Calculated properties

r²SCAN+rVV10 gives In substituting for W in NbWS2Te2 (space group P-6m2) (1 in 4) a substitution energy of 2.88 eV.
DFT-PBE gives the (001) face of CdSnO3 (cadmium metastannate) (space group Pnma, orthorhombic) (11.1 Å slab) a mean distance to the nearest neighbour of 2.112 Å, a distance between the film's outermost nuclei of 10.14 Å and a shortest distance between two atoms of 1.998 Å.
DFT-r2SCAN predicts that a neutral As interstitial in zinc-blende InAs (space group F-43m) (32-atom cell, As-rich) (remark: doubtful: it includes the strain energy of another functional's geometry) has a formation energy of 2.54 eV.
MACE-MPA-0 (machine-learned potential) gives oxygen on the nitrogen site (O_{N}) (site 3 of 8) in ordered Si2.5Ge0.5N4 (space group Pm, monoclinic) (site fraction 1/16) a substitution energy of -1.80 eV.
DFT-r2SCAN predicts that CuAl (space group P6_3/mmc, hexagonal) has a density of states within about 0.4 eV of the Fermi level of 0.220 states/eV per atom.
RPBE gives a (001) thin film of CuNi3Pt2 (~12 Å slab cut parallel to {101} of the tetragonal parent structure, with Co occupying the outermost Ni sites) a density of states within about 0.2 eV of the Fermi level of 1.208 states/eV per atom, a spin polarisation near the Fermi level of -52.29 % and a largest spin moment on one atom of 1.799 μB.
HSE06@PBE gives sulfur on the chlorine site (S_{Cl}) in matlockite-type BaFCl (space group P4/nmm, tetragonal) (site fraction 1/8) a calculated widest gap near the Fermi level of 3.656 eV, a calculated gap between filled and empty levels of 1.897 eV, a net spin moment of the cell of 1 μB and a largest spin moment on one atom of 0.435 μB.
DFT-r2SCAN predicts that neutral antisite iron on the scandium sublattice (Fe_{Sc}) in Fe2RuScO6 (space group R3, rhombohedral) (40-atom supercell) (remark: doubtful: the average over energy may be far from the value at the Fermi level itself, and can even change the other way) has a density of states within about 0.4 eV of the Fermi level of 0.351 states/eV per atom and a spin polarisation near the Fermi level of 50.28 %.
DFT-PBE predicts that Ti3TaSi4 (space group Pmmm, orthorhombic) has a formation energy of -0.44 eV/atom.
DFT-r2SCAN gives silver on the tin site (Ag_{Sn}) in SnGe2O6 (space group C2, monoclinic) (site fraction 1/4) a lattice constant a of 8.800 Å, a lattice constant b of 4.943 Å, a lattice constant c of 6.011 Å, a mean distance from the doped site to its 4 nearest neighbours of 2.014 Å and a change in volume per atom of -1.299 %.
PBE+D3(BJ) predicts that a 2D sheet of Sb2OTe2 (space group C2/m, monoclinic) (1-layer) has a mean electron effective mass of 0.78 m_e.
DFT-PBE gives oxygen on the fluorine site (O_{F}) (site 4 of 4) in Al2GaF9 (space group Cmmm, orthorhombic) (site fraction 1/18) a net spin moment of the cell of 1 μB and a largest spin moment on one atom of 0.509 μB.
DFT-PBEsol gives the (001) face of BaCuO2 (barium cuprate) (space group Cmcm, orthorhombic) (8.0 Å slab) a surface energy of 0.61 J/m2.
DFT-PBEsol gives antimony on the lead site (Sb_{Pb}) in PbAu2 (space group Fd-3m, cubic) (site fraction 1/8) (remark: doubtful) a substitution energy of 0.09 eV.
rev-vdW-DF2 predicts that a 2D sheet of GeSb2Te4 (GST124) (space group R3m, rhombohedral) (1-layer) has a mean distance to the nearest neighbour of 2.980 Å, a height between the outermost atoms of 11.15 Å and a lattice constant a of 4.234 Å.
RPBE predicts that pyrite-type platinum dibismuthide (space group Pa-3, cubic) (remark: doubtful) has a density of states within about 0.4 eV of the Fermi level of 0.345 states/eV per atom.
PW91 gives the (100) surface of RuPb2 (space group P42/mnm) (13.5 Å film) (remark: doubtful) a density of states within about 0.2 eV of the Fermi level of 0.454 states/eV per atom.
DFT-PBEsol predicts that zincblende gallium bismuthide(110) (6.7 Å slab) has a surface energy of 0.43 J/m2.
PBE+U predicts that the (101) surface of CuO (space group P42/mmc) (5.1 Å film) has a work function of 5.30 eV. In experiments on CuO (C2/c), the work function is 5.34 eV (photoelectric threshold of semiconductor, surface possibly not fully clean).
rSCAN predicts that antimony on the silicon site (Sb_{Si}) (site 5 of 5) in Si4C (space group I-4m2, tetragonal) (6.25% Sb substitution) has a density of states within about 0.4 eV of the Fermi level of 0.132 states/eV per atom.
PBE+D3(BJ) gives BiSb3SeTe5(010) (space group Cm, monoclinic) (4.3 Å slab) (remark: doubtful: it includes the strain energy of another functional's geometry) a surface energy of 0.51 J/m2.
rev-vdW-DF2 gives AlTaO4 (aluminum tantalate) (space group I4_1md, tetragonal) a calculated widest gap near the Fermi level of 2.590 eV and a calculated gap between filled and empty levels of 2.590 eV.
DFT (LDA) predicts that a 2D sheet of MoWS2Se2 (space group Cm, monoclinic) (1-layer) (remark: doubtful) has a hole mass (harmonic mean over directions) of 0.523 m_e.
MACE-MPA-0 (machine-learned potential) predicts that ordered PtGe0.5Si0.5(010) (space group Pmc2_1, orthorhombic) (6.0 Å slab) has a surface energy of 1.46 J/m2.
DFT-PBE gives ReMoS4 (space group Cm, monoclinic) a density of states within about 0.2 eV of the Fermi level of 0.444 states/eV per atom.
PBE+D3 gives Zn2MgO3 (space group Cm, monoclinic) a calculated band gap of 1.56 eV. As measured, Zn2MgO3 (alloy, P63mc) has a band gap of 3.99 eV (film, optical transmission).
DFT-PBEsol predicts that Cd2BaSb2(10-11) (space group P-3m1, trigonal) (11.0 Å slab) has an electron affinity of 3.34 eV.
DFT-r2SCAN predicts that the (100) face of AgInSe2 (silver indium selenide) (space group P4/nmm, tetragonal) (7.9 Å slab) (remark: doubtful: it includes the strain energy of another functional's geometry) has a surface energy of 0.35 J/m2.
optB88-vdW gives Al2W (space group Cmmm, orthorhombic) a calculated band gap of 0.00 eV.
MACE-MPA-0 (machine-learned potential) predicts that LaB2O4Cl (space group P-1, triclinic) has a formation energy of -2.88 eV/atom.
PBE+D3(BJ) gives SnZrTe4 (space group P2/m, monoclinic) a density of states within about 0.2 eV of the Fermi level of 0.446 states/eV per atom.
DFT (LDA) gives a 2D sheet of VBiC2 (space group P3m1, trigonal) (N = 2 layers) a calculated band gap of 0.00 eV.